Calculations on a freestanding sheet of Cr2Br3Cl3 with revPBE yield a max. atomic spin moment m_s of 2.763 Bohr magnetons. With r2SCAN, we obtain for a neutral Ga-on-Al antisite in luzonite AlGa3As4 in P-43m (64-atom cell) a computed max. energy gap near E_F of 1.259 eV and a computed E_LUMO − E_HOMO of 1.259 eV. As measured, Ga0.75Al0.25As (alloy, F-43m) has a band gap of 1.81 eV (film, 300 K, direct, reflectivity). Calculations on Pb_Sc in Sc2InN3 in Immm (1 of 10 replaced) with PBEsol yield a lattice parameter along the a axis of 3.242 angstrom, a lattice constant b of 4.584 angstrom, a lattice parameter c of 9.637 angstrom, a mean dopant–neighbour distance over the 6 closest atoms of 2.397 angstrom and a relative change in volume per atom of 2.789 %. Calculations on a (0001)-oriented α-quartz SiO2 surface in P3_121 (film 9.1 angstroms in thickness) with PBE yield a VBM depth below vacuum of 8.58 eV. As measured, SiO2 (amorphous) has an ionisation energy of 9.4 eV. Calculations on L21 Co2MnGa with PBE yield a net magnetization of 1.04 μB per atom. When it is measured, the saturation moment per atom is 1.012 μB (L21 full Heusler (Cu2MnAl type), magnetometry). Calculations on Mg_Ga in In3GaN4 in P3m1 (1 of 4 replaced) with PET-OMAD-S (machine-learned potential) yield a substitution energy E_sub of 0.03 eV. With LAK, we obtain for neutral Va_N (site 8 of 16) in Si2GeN4 in P1 (28-site supercell, all Δμ = 0 relative to the elemental phases) (remark: doubtful: it includes the strain energy of another functional's geometry) an energy of formation of 4.62 eV. Calculations on Sb_Se in a sheet of In2SeS (1 of 8 replaced) with r2SCAN (remark: doubtful) yield an electron affinity (EA) of 5.59 eV. With HSE06@PBE, we obtain for a sheet of WO2 in R3m (2 layers) (remark: doubtful: the step to a band edge, which was taken from another method's bands, may not hold here) an electron affinity (EA) of 4.52 eV. With PBEsol, we obtain for In2AlAsSb2 in P3m1 (remark: doubtful) a near-Fermi-level density of states (DOS, window half-width ≈ 0.4 eV) of 0.065 states/eV per atom. Calculations on the (010) surface of K2PdO2 in Immm (10.5 Å film) with PBEsol yield an average nearest-neighbor distance ⟨d_NN⟩ of 2.227 angstrom, a slab thickness between the outermost nuclei of 7.979 angstrom and a separation of the closest pair of atoms of 2.045 angstrom. With revPBE, we obtain for a (110)-oriented MoGeSi surface in I4mm (film 11.5 angstroms in thickness) a near-Fermi-level density of states (DOS, window half-width ≈ 0.2 eV) of 0.502 states/eV per atom. Calculations on Fe_Mo (next to 6 Se) in W2Mo2S3Se5 in P3m1 (1 of 6 replaced) with PBE+D3(BJ) yield a lattice parameter along the a axis of 3.219 angstrom, a lattice parameter c of 25.02 angstrom, a mean dopant–neighbour distance over the 6 closest atoms of 2.427 angstrom and a relative change in volume per atom of -0.685 %. With PBE, we obtain for HfZr2TiO8 in C222 a computed max. energy gap near E_F of 2.852 eV and a computed E_LUMO − E_HOMO of 2.852 eV. Calculations on neutral Mg_Sr in SrMg2Bi2 in P-3m1 (supercell of 30 atoms) with r2SCAN yield a computed E_LUMO − E_HOMO of 0.673 eV. With LDA, we obtain for SrAlSnH in P3m1 a computed energy band gap of 0.61 eV. Calculations on the (11-20) surface of Sr2H3I in P-3m1 (10.6 Å film) with PBE yield a specific surface energy of 0.38 J/m². With PBEsol, we obtain for TaNbC2 in R-3m a heat of formation of -0.66 eV atom⁻¹. With HSE06@PBE, we obtain for a (11-20)-oriented MgCd2PAs surface in P3m1 (film 4.2 angstroms in thickness) a VBM depth below vacuum of 5.25 eV. Calculations on a (001)-oriented rock-salt ZrN surface (film 11.4 angstroms in thickness) with PBE yield a vacuum work function of 2.29 eV. When ZrN (Fm-3m) is measured, the work function is 3.9 eV. Calculations on a (110)-oriented rock-salt BaS surface in Fm-3m (film 6.7 angstroms in thickness) with PBEsol yield an electron affinity (EA) of 2.32 eV. Measurements on BaS (cubic, Fm-3m) find an electron affinity of 0.84 eV (800 K). Calculations on Ge4SSe3 in Pm with PBEsol yield a hole effective mass m_h* harmonically averaged over directions of 0.624 m₀. With r2SCAN, we obtain for Li_Ag in L11 PtAg (with 25% lithium) a lattice parameter along the a axis of 2.778 angstrom, a lattice parameter c of 13.96 angstrom, a mean dopant–neighbour distance over the 12 closest atoms of 2.802 angstrom and a relative change in volume per atom of -3.129 %. With PBE, we obtain for neutral Va_Ti (site 1 of 2) in HfZrTi2O8 in I-4 (supercell of 24 atoms) a computed max. energy gap near E_F of 2.442 eV and a computed E_LUMO − E_HOMO of 0.154 eV.